Computed values

| Crystal | Space group | System | Theory | Remark | Result | expt. |
|---|---|---|---|---|---|---|
| CoNi3Ge4 | Pm | neutral V_Co defect, cell size N_atoms = 32 | r2SCAN | - | mean radial shift ⟨Δr⟩ of the defect's first neighbours (negative if inward) -0.024 Å; largest atomic shift in the host crystal 0.130 Å | - |
| CuRh2O4 | Fd-3m | - | HISS | doubtful: this method may have relaxed the cell to another structure than the given one | maximum spin magnetic moment on a single atom 0.801 μB | CuRh2O4 (tetragonally distorted spinel, I41/amd): ordered moment = 0.56 μB (powder, for Cu, 4 K, neutron scattering) |
| Cr2B | - | slab model of the (010) surface, thickness ≈ 7 Å | LDA | - | E_vac − EF 4.3 eV | - |
| Sn2Sb2Se5 | P-3m1 | As substituting for Sb, 1 in 8 | HSE06 | - | calculated widest gap in the density of states around EF 0.494 eV; calculated electronic gap between occupied and empty levels 0.494 eV | - |
| AuAgCuIn | P3m1 | neutral Cu_Ag defect, cell size N_atoms = 36 | r2SCAN | - | mean radial shift ⟨Δr⟩ of the defect's first neighbours (negative if inward) -0.059 Å | - |
| TaNb2Ru3GeSi2 | Amm2 | - | N12 | - | E_form -0.7 eV per atom | - |
| (100)-oriented LaAu2Ag2 surface | I4/mmm | thickness t = 4.0 Å | LDA | - | E_vac − EF 4.4 eV | - |
| SrMg4La | F-43m | Zn_Mg defect, 1 in every 16 substituted | PBEsol | - | DOS within ~0.4 eV of EF 0.829 states/eV per atom | - |
| LaCo2BP | I4mm | neutral P_B defect, cell size N_atoms = 25 | r2SCAN | - | DOS within ~0.4 eV of EF 0.622 states/eV per atom | - |
| (11-20)-oriented Pt3Ni5 surface | R3m | thickness t = 5.3 Å | r2SCAN | doubtful: it includes the strain energy of another functional's geometry | surface energy γ 2.1 J m-2 | - |
| YSc6InN8 | P4/mmm | neutral V_Sc defect (site 3 of 3), cell size N_atoms = 32 | PBEsol | - | calculated electronic gap between occupied and empty levels 0.000 eV | - |
| rosiaite-type MnSb2O6 | - | Bi_Sb defect, 16.7% Bi doping | r2SCAN | - | net spin magnetization integrated over the cell 15 μB; maximum spin magnetic moment on a single atom 4.446 μB | - |
| ordered GaAs0.25Sb0.75 | P-4m2 | Pb_Ga defect (next to 2 As and 2 Sb), 1 in every 16 substituted | HSE06 | - | calculated electronic gap between occupied and empty levels 0.000 eV | - |
| (100)-oriented Ni2Cu13 surface | P-1 | thickness t = 8.1 Å | PBEsol | - | DOS within ~0.2 eV of EF 0.465 states/eV per atom | - |
| InAl2NAs2 | - | slab model of the (11-20) surface, thickness t ≈ 8 Å (ordered-cell indices), Sb substitution at the outermost As sites | PBEsol | - | valence band maximum below the vacuum level 5.2 eV | - |
| (100)-oriented Pd3AsSe surface | C2/m | thickness t = 15.3 Å | r2SCAN+rVV10 | - | calculated energy gap 0.0 eV | - |